Computed values

Calculations on cotunnite-type MnF₂ with r²SCAN+U yield a density ρ of 4.75 g/cc and a decomposition energy (negative if stable) of 57 meV/atom. In experiments on MnF2 (P42/mnm), the density is 3.891 g/cm³ (298 K).
With r2SCAN, we obtain for NaLi3Pt2Bi2 (space group I-42d) a formation enthalpy of -0.49 eV/atom.
With r²SCAN+U, we obtain for Sr₂CrMoO₆ (space group P2₁/c, no. 14) a density ρ of 5.77 g/cc and a decomposition energy (negative if stable) of -8 meV/atom.
With r²SCAN+rVV10, we obtain for La₂Ac₃Te₃ (space group P6₃/mcm, no. 193) a net magnetic moment μ of 0.00 μB/atom.
With PBEsol+DMFT at 600 K with a fixed double counting, we obtain for Fe2RhP (space group I-4) (double counting: fixed, kelvin: 600) a DMFT magnetic-ion character of the band-edge states (lesser of the two edge values, 0 if there is no gap or a broad band defines it) of 0.0 %.
Calculations on Be₂AlB₆ (space group Immm, no. 71) with r²SCAN+rVV10 yield a cell volume per atom of 8.0 Å³ per atom.
With r²SCAN+U, we obtain for Rb2MoF6 (space group Cmc21) a formation enthalpy of -2.99 eV/atom.
With r2SCAN, we obtain for delafossite CuRhO₂ (space group R3̄m, no. 166) a net magnetic moment μ of 0.00 μB/atom.
With r2SCAN, we obtain for ScNiAs (space group P6₃/mmc, no. 194) a density ρ of 6.25 g/cc, a decomposition energy (negative if stable) of 33 meV/atom, a crystal binding energy relative to isolated atoms of 4.91 eV/atom and a DOS at EF of 0.30 per eV per atom.
Calculations on Ag₃Ni₂F₇ (space group Cm, no. 8) with r²SCAN+U yield a net magnetic moment μ of 0.00 μB/atom.
With r2SCAN, we obtain for SmTl9 (space group C2/m) a formation enthalpy of -0.06 eV/atom.
With r2SCAN, we obtain for Na₂AcCmPo₄ (space group R3̄m, no. 166) a computed Eg (direct) of 1.68 eV.
Calculations on LiZnInN2 (space group P-4m2) with r²SCAN+rVV10 yield a computed electronic band gap of 0.22 eV.
Calculations on NaWO₃ (space group Pm3̄m, no. 221) with r2SCAN yield a net magnetic moment μ of 0.00 μB/atom.
With r2SCAN, we obtain for NaSrSb (space group P63/mmc) a net magnetic moment μ of 0.00 μB/atom.
Calculations on Cs₃Mg₂Cl₇ (space group I4/mmm, no. 139) with HSE06 yield a formation enthalpy of -2.09 eV/atom.
Calculations on AgCoF₆ (space group P1̄, no. 2) with r²SCAN+rVV10 yield a cell volume per atom of 12.5 Å³ per atom.
Calculations on Li4CdIrO6 (space group C2) with r2SCAN yield a maximum atomic magnetic moment μ_max of 1.17 μ_B, a saturation magnetization of 0.00 T and a FM stabilisation energy against the most favourable competing order of -42 meV per magnetic atom.
Calculations on ZrH₄Si₂O₄ (space group P4̄m2, no. 115) with r²SCAN+D4 yield a cell volume per atom of 15.1 Å³ per atom.
Calculations on PbI₂ (space group I4/mcm, no. 140) with PBE yield a formation enthalpy of -0.49 eV/atom. As measured, PbI2 (P-3m1) has a formation enthalpy of -175.5 kJ/mol, or -0.6063 eV/atom (standard enthalpy quoted from a thermochemical table).
Calculations on kesterite Cu₂ZnSiS₄ with r²SCAN, from the elastic constants yield a polycrystalline longitudinal sound velocity of 5.86 km s⁻¹, a shear-wave speed in the polycrystal of 3.10 km s⁻¹ and a Debye temperature (TD) derived from the elastic tensor of 390 K.
Calculations on KNb₃O₈ (space group Cmcm, no. 63) with r²SCAN+rVV10 yield a density ρ of 4.15 g/cc, a decomposition energy (negative if stable) of 18 meV/atom and a crystal binding energy relative to isolated atoms of 6.55 eV/atom.
Calculations on Li2BeF4 (space group I-42m) with HSEsol yield a computed electronic band gap of 10.24 eV.
Calculations on NbSiBr₇Cl (space group C2/m, no. 12) with r²SCAN+D4 yield a net magnetic moment μ of 0.00 μB/atom.